rVV10 gives C4H9NSe3 (#19) a formation energy per atom of -0.01 eV atom⁻¹. GGA-PBEsol gives Ta (#66) a cell volume per atom of 18.1 A^3/atom. Measurements on Ta (P-421m) find a volume of 18.34 Å³/atom (diffraction). r²SCAN gives Nb1 Pd10 V1 (#12) a formation energy per atom of -0.30 eV atom⁻¹. GGA-PBEsol predicts that Be2Mg3SSe4 (I-4m2) has a cell volume per atom of 21.4 A^3/atom. AM05 predicts that Ag1 Ba4 Li3 Pd4 Zn4 (#160) has a mean density of states in a window of roughly ±0.4 eV centred on EF of 0.524 states/eV per atom. GGA-PBEsol predicts that Ag2 Mg2 Sr1 (#139) (on the lattice of SrMg2Zn2) has a mean density of states in a window of roughly ±0.2 eV centred on EF of 0.533 states/eV per atom. GGA-PBEsol gives Ag2 Cu1 Fr1 Se2 (#12) a hole effective mass mh* harmonically averaged over directions of 0.552 m0, a G_Hill of 7.84 GPa, a Young's modulus E in the Hill approximation of 19.95 GPa, a polycrystalline Poisson's ratio ν (Hill average) of 0.272 and a longitudinal acoustic velocity (polycrystalline average) of 2.095 km/s. r²SCAN predicts that B3 Nb2 (#63) has a formation energy per atom of -0.82 eV atom⁻¹.